{"compound": "Br2 Cr1 Ga1 S2", "space_group": "#25", "system": "2D sheet, layer count 2", "method": "rev-vdW-DF2", "net spin moment [μ_B/atom]": 0.50}
{"compound": "Mg5 O7 Zn2", "space_group": "#12", "system": "(100) facet, slab thickness = 9.4 Å", "method": "DFT (PBE)", "VBM depth below vacuum [eV]": 4.60}
{"compound": "CsCl-type IrAl", "system": "(110) facet, slab thickness = 10.6 Å", "method": "DFT (PBE)", "remark": "doubtful: it includes the strain energy of another functional's geometry", "specific surface energy [J m⁻²]": 1.80}
{"compound": "Hf2 N3 Nb1", "space_group": "#164", "system": "W_{Nb}, site fraction 1/4", "method": "DFT (PBE)", "unit-cell parameter a [Å]": 3.179, "c-axis length [Å]": 7.757, "avg. dopant–NN distance (6 neighbors) [Å]": 2.236, "volume change per atom [%]": -0.521}
{"compound": "diamond cubic silicon", "space_group": "#227", "system": "(111) facet, H-capped slab of thickness 9.4 Å", "method": "r2SCAN meta-GGA", "conduction band minimum below the vacuum level [eV]": 3.61}
{"compound": "Br4 Cu1 Ga1", "space_group": "#10", "system": "2D sheet, layer count 2", "method": "PBE+D3(BJ)", "VBM depth below vacuum [eV]": 5.17}
{"compound": "ordered Mg0.5Zn0.5Te", "space_group": "#156", "system": "(11-20) facet, slab thickness = 8.9 Å", "method": "DFT (PBE)", "conduction band minimum below the vacuum level [eV]": 3.40}
{"compound": "Mg2Sn2As3", "space_group": "R3m", "system": "neutral Mg-on-Sn antisite (6-fold site), 28-atom cell", "method": "DFT (PBEsol)", "N(E) within ~0.4 eV of EF [states/eV per atom]": 0.352}
{"compound": "Cd1 In4 Mg1 O8", "space_group": "#216", "method": "r2SCAN meta-GGA", "remark": "doubtful: it includes the strain energy of another functional's geometry", "heat of formation [eV atom⁻¹]": -1.89}
{"compound": "Al1 Ga2 N1 P2", "space_group": "#156", "system": "(11-20) facet, slab thickness = 3.6 Å", "method": "DFT (PBEsol)", "specific surface energy [J m⁻²]": 0.48}
{"compound": "Bi1 Ge1 Sb1 Te4", "space_group": "#160", "method": "DFT-LDA", "remark": "doubtful: the gap is so narrow that the bands may be inverted", "electron effective mass m* [m_0]": 0.08}
{"compound": "ScVSn2", "space_group": "Pmn21", "method": "DFT (PBEsol)", "N(E) within ~0.2 eV of EF [states/eV per atom]": 0.702, "spin polarization near the Fermi level [%]": 13.45, "maximum local spin moment [μ_B]": 1.344}
{"compound": "ordered Hf0.5Zr0.5O2", "space_group": "#88", "method": "PET-MAD-S 1.6 (machine-learned potential)", "volume per atom [Å³/atom]": 11.2}
{"compound": "Hf1 N2 Ta1", "space_group": "#187", "system": "(11-20) facet, slab thickness = 4.6 Å", "method": "DFT (PBE)", "work function Φ [eV]": 3.94}
{"compound": "Ge2N2O", "space_group": "Cmc21", "system": "(110) surface, 4.9 Å film", "method": "DFT (PBEsol)", "calculated bandgap [eV]": 1.94}
{"compound": "K2 O2 Pd1", "space_group": "#71", "method": "DFT-LDA", "volume per atom [Å³/atom]": 16.0}
{"compound": "A-type lutetium oxide", "space_group": "#164", "system": "(0001) facet, slab thickness = 5.8 Å", "method": "DFT (PBE)", "VBM depth below vacuum [eV]": 6.62}
{"compound": "tin dioxide (SnO2)", "space_group": "#152", "system": "(0001) facet, slab thickness = 6.4 Å", "experimental value": "bulk SnO2 (P42/mnm): band gap = 3.6 eV (bulk)", "method": "HSE06@PBE", "calculated bandgap [eV]": 2.90}
{"compound": "zirconium germanate (ZrGeO4)", "space_group": "#88", "system": "(001) facet, slab thickness = 10.5 Å", "method": "SevenNet-l3i5 (machine-learned potential)", "specific surface energy [J m⁻²]": 0.89}
{"compound": "KF", "space_group": "Fm-3m", "system": "(110) surface, 9.4 Å film", "experimental value": "KF (Fm-3m): ionisation energy = 10.44 eV (photoelectric threshold)", "method": "HSE06@PBE", "VBM depth below vacuum [eV]": 7.41}
{"compound": "Cd2 Cl6 Hg1", "space_group": "#12", "system": "2D sheet, 1L", "method": "DFT-LDA", "conduction band minimum below the vacuum level [eV]": 4.83}
{"compound": "As1 In5 P2 Sb2", "space_group": "#1", "system": "V_{Sb}^0 (site 1 of 2), 30 atoms per supercell, pure elements as reference", "method": "PBE+D3", "remark": "doubtful: it includes the strain energy of another functional's geometry", "E_f [eV]": 1.80}
{"compound": "ZrTiN", "space_group": "Cmmm", "system": "neutral N vacancy (next to 4 Ti and 2 Zr), 24-atom cell, from the pure elements", "method": "r2SCAN meta-GGA", "remark": "doubtful: it includes the strain energy of another functional's geometry", "E_f [eV]": 4.28}
{"compound": "tantalum pentoxide (Ta2O5)", "space_group": "#65", "system": "(010) facet, slab thickness = 19.4 Å", "method": "SevenNet-l3i5 (machine-learned potential)", "specific surface energy [J m⁻²]": 0.65}
{"compound": "NaNO2", "space_group": "Imm2", "experimental value": "optical gap = 3.14 eV (293.15 K, optical absorption edge)", "method": "PBE+D3(BJ)", "calculated minimum vertical band gap [eV]": 2.543}
{"compound": "Al1 N2 O1 Ta1", "space_group": "#9", "system": "O_{i}^0, supercell size: 40 atoms", "method": "r2SCAN meta-GGA", "calculated largest gap near EF [eV]": 3.270, "calculated electronic gap between occupied and empty levels [eV]": 3.270}
{"compound": "Al2 Pt3 Zn3", "space_group": "#6", "method": "r2SCAN meta-GGA", "N(E) within ~0.4 eV of EF [states/eV per atom]": 0.276}
{"compound": "Cd2GeSiO6", "space_group": "R3", "system": "Ga substituting for Si, 1 in 4", "method": "DFT (PBEsol)", "total spin moment ms of the cell [μ_B]": 1, "maximum local spin moment [μ_B]": 0.065}
{"compound": "chalcopyrite copper aluminum disulfide", "system": "(110) facet, slab thickness = 5.7 Å", "method": "DFT (PBE)", "conduction band minimum below the vacuum level [eV]": 4.57}
{"compound": "Hf3 S4 Se3 Te1 Zr1", "space_group": "#8", "method": "MACE-MPA-0 (machine-learned potential)", "remark": "doubtful: it includes the strain energy of another functional's geometry", "heat of formation [eV atom⁻¹]": -1.39}
{"compound": "ilmenite-type zinc metastannate", "method": "SevenNet-l3i5+D3(BJ) (machine-learned potential)", "volume per atom [Å³/atom]": 11.7}
{"compound": "rutile (titanium dioxide)", "system": "(101) facet, slab thickness = 12.5 Å", "experimental value": "TiO2 (P42/mnm): ionisation energy = 7.36 eV (single crystal, (001) face, photoelectron spectroscopy)", "method": "HSE06 hybrid DFT", "VBM depth below vacuum [eV]": 7.60}